Computed values

When Ni3Ti-type TiPt3 (-1% biaxial strain in the (0001) plane) is calculated with r²SCAN-L, the theoretical energy gap is 0.0 eV. We ran r2SCAN on InPbTe2 [No. 123] and found that its theoretical energy gap is 0.0 eV. We ran PBEsol on Co3Pd [No. 187] and found that its theoretical energy gap is 0.0 eV. When LiGeN [No. 62] is calculated with HSE06, the theoretical energy gap is 3.5 eV. We ran DD-PBE0 on Br [No. 64] and found that its theoretical energy gap is 2.4 eV. We ran PBEsol on La3Y2AlO9 [No. 156] (on the lattice of La3Y2ScO9) and found that its theoretical energy gap is 2.5 eV. When BaScAuTe3 [No. 63] (-1.6% biaxial strain in the (001) plane) is calculated with revPBE0, the theoretical energy gap is 1.5 eV. When NbW8 [No. 139] (+3% biaxial strain in the (001) plane, other dimensions held) is calculated with PBEsol, the theoretical energy gap is 0.0 eV. We ran PBEsol on Rb2Na2Pb4SbAs3 [No. 8] (+1% biaxial strain in the (001) plane) and found that its theoretical energy gap is 0.2 eV. We ran r2SCAN on Rb2ZnSnTe4 [No. 121] (-1% uniaxial strain along [001]) and found that its theoretical energy gap is 1.1 eV. When C3H5N9 [No. 2] (-3% biaxial strain in the (001) plane) is calculated with GW (G0W0@HSE06), the theoretical energy gap is 6.7 eV. We ran HSE06 on ZnP2 [No. 160] (+0.5% biaxial strain in the (11-20) plane) and found that its theoretical energy gap is 0.0 eV. When unstrained ZnP2 (P41212) is measured, the band gap is 2.14 eV (300 K, indirect absorption edge). When PtPd3Fe4 [No. 139] (spins alternating (110) planes) is calculated with PBEsol, the theoretical energy gap is 0.0 eV. We ran PBEsol on Rb2SnH5F [No. 107] (+2.25% uniaxial strain along [100]) and found that its theoretical energy gap is 1.8 eV. When LaV2O6 [C2/m] is calculated with r2SCAN, the theoretical energy gap is 0.0 eV. When RhSn2 [Pnma] (+5.4% shear strain between [001] and [100]) is calculated with optB86b-vdW, the theoretical energy gap is 0.0 eV. Experiment gives unstrained RhSn2 (C16, I4/mcm) a band gap of 0 eV (a metal, no gap). We ran HISS+SOC on orthorhombic WB (-0.8% uniaxial strain along [010]) and found that its theoretical energy gap is 0.0 eV. In the lab, unstrained WB (Cmcm) shows a band gap of 0 eV (a metal, no gap). We ran HSE06 on In4Al3Sb7 [R3m] (+3% biaxial strain in the (0001) plane) and found that its theoretical energy gap is 0.6 eV. When CrTi2ZrN4 [No. 160] is calculated with r2SCAN, the theoretical energy gap is 0.0 eV. We ran PBE0 on RaAg2SiS4 [I222] and found that its theoretical energy gap is 2.8 eV. We ran DD-r²SCANH on InAt [No. 225] and found that its theoretical energy gap is 1.4 eV. We ran HSE06 on MgCd3Se4 [No. 11] (on the lattice of MgCd3S4) and found that its theoretical energy gap is 0.7 eV. When Zn4SbP3Cl4 [Cm] is calculated with PBEsol0, the theoretical energy gap is 2.0 eV. We ran vdW-DF3-opt1 on YSc3BN5 [No. 44] and found that its theoretical energy gap is 0.2 eV.